Calculated properties

Calculations on Ga2Te5 (I4/m) (+2% [100] uniaxial strain) with r2SCAN yield an average volume per atom of 33 Å³/atom. With r2SCAN, we obtain for B4SbAsP2 (Pm) ([010], [001] shear strain component = +4.5%) a CBM effective mass of 0.31 mₑ. Calculations on Na2UO3 (C2/m) with r2SCAN (remark: doubtful) yield a bulk modulus B of 71 GPa. With r2SCAN+rVV10, we obtain for TaCo4Al5 (P4/mmm) (+0.5% biaxial strain parallel to (001)) a calculated E_gap of 0.0 eV. With MACE-MPA-0 (machine-learned potential), we obtain for KLiSn4I10 (I422) a lowest zone-centre optic mode frequency (negative when imaginary) of -163.9 cm⁻¹. Calculations on Ta2O5 (Pmmn) (-1% [100] uniaxial strain) with EV93 yield a calculated direct band gap of 3.094 eV. Experiment gives unstrained Ta2O5 (Amm2) a band gap of 4.0 eV (powder, diffuse reflectance). With PBEsol, we obtain for Cs2AuBi (Cmcm) (-3% biaxial strain in the (100) plane) an average volume per atom of 41 Å³/atom. Calculations on YPdAl5 (P4/mmm) with HISS+SOC yield an average volume per atom of 18 Å³/atom. With PBEsol, we obtain for K2Hf2O5 (C2/m) a CBM effective mass of 0.50 mₑ. With BEEF-vdW, we obtain for Hf4ZnIn3 (I4/mmm) an average volume per atom of 21 Å³/atom. Calculations on MgCu2Ga (I-4m2) with MACE-MPA-0 (machine-learned potential) yield a lowest zone-centre optic mode frequency (negative when imaginary) of 112.7 cm⁻¹. With r2SCAN+rVV10, we obtain for Sc4RuPd2Zn (R-3m) an average DOS within approximately ±0.2 eV of the Fermi level of 0.514 states/eV per atom. Calculations on Ir2Se3 (R-3m) with rev-vdW-DF2 yield an E_form of -0.1 eV per atom. Calculations on rhombohedral BiAlO3 with PBEsol yield a mh* (harmonic average over directions) of 1.572 mₑ. With MACE-MPA-0 (machine-learned potential), we obtain for RuNi6Ag3 (P3m1) an average volume per atom of 13 Å³/atom. With HSE06, we obtain for MnFeCo3Ni3 (Cmmm) an average DOS within approximately ±0.4 eV of the Fermi level of 0.240 states/eV per atom, a DOS spin polarization near EF of -17.92 % and a largest local magnetic moment (spin contribution) of 3.737 Bohr magnetons. With r2SCAN, we obtain for Li2ZnTi3O8 (P213) (+1.6% biaxial strain parallel to (001)) an energy relative to the unstrained structure of 2.938 meV per atom and a direction-averaged in-plane stress σip (positive for tension) of 2.787 GPa. Calculations on Cs2Rb2NiPdSe4 (Pmm2) with PET-OMat-S (machine-learned potential) yield an E_form of -0.8 eV per atom. Calculations on Ru3Rh2NiAl2 (P4/mmm) with PET-OMat-S (machine-learned potential) yield an average volume per atom of 13 Å³/atom. Calculations on CuZnS2O8 (C2/m) with HSE06 yield a lattice parameter along the a axis of 7.861 Å, a lattice parameter b of 5.243 Å, a lattice parameter c of 6.639 Å, a mass density of 3.900 g/cm^3, an average nearest-neighbor distance ⟨dNN⟩ of 1.548 Å and a β (conventional cell) of 92.18 °. Calculations on Mg2CuInSe4 (P1) (P1 order with 54% unlike pairs) with PBEsol yield an E_form of -0.8 eV per atom. With optB86b-vdW, we obtain for Sc3Co2Al4 (P-6) (↑↓↑↓ spin stacking of (0001) planes) an average DOS within approximately ±0.2 eV of the Fermi level of 0.672 states/eV per atom, a DOS spin polarization near EF of -7.02 % and a largest local magnetic moment (spin contribution) of 0.498 Bohr magnetons. With LDA, we obtain for Sc3PbO (Pm-3m) an E_form of -1.6 eV per atom. Calculations on GeCO4 (I-4) with vdW-DF-cx yield an E_form of -1.4 eV per atom. With HSE06, we obtain for CsPbInBr5Cl (P1) (at a pressure of 3 GPa) a calculated direct band gap of 3.603 eV and a mh* (harmonic average over directions) of 1.290 mₑ. With SCAN+rVV10, we obtain for Ca4SbSe2Cl (I4/mmm) (remark: doubtful) a CBM effective mass of 0.41 mₑ. Calculations on Mo2GaC (P-6m2) with LAK yield a calculated E_gap of 0.0 eV. In the lab, Mo2GaC (MAX phase) shows a band gap of 0 eV (a metal, no gap). Calculations on SnGe10C3 (Imm2) with BEEF-vdW (remark: doubtful: it includes the strain energy of another functional's geometry) yield an E_form of 0.7 eV per atom. With PBEsol, we obtain for InGaAl8As4P6 (Pm) (+1.5% biaxial strain parallel to (001)) a mh* (harmonic average over directions) of 0.294 mₑ, an energy relative to the unstrained structure of 5.070 meV per atom and a direction-averaged in-plane stress σip (positive for tension) of 2.459 GPa. With PBEsol, we obtain for NpPd2Si2 (I4/mmm) (+2.4% biaxial strain parallel to (110)) (remark: not the ground state) a lattice parameter along the a axis of 4.010 Å, a lattice parameter c of 10.49 Å, a mass density of 9.976 g/cm^3, an average nearest-neighbor distance ⟨dNN⟩ of 2.529 Å, a min. Si–1NN distance of 2.349 Å and a largest Si–ligand distance in the first coordination shell of 2.473 Å. With r2SCAN, we obtain for RuNi7Ge4 (P-3m1) an average volume per atom of 12 Å³/atom. With PET-OMat-S (machine-learned potential), we obtain for NiCuIn2 (P-6m2) (remark: without LO-TO splitting) a highest optical phonon frequency at Γ of 209 cm⁻¹.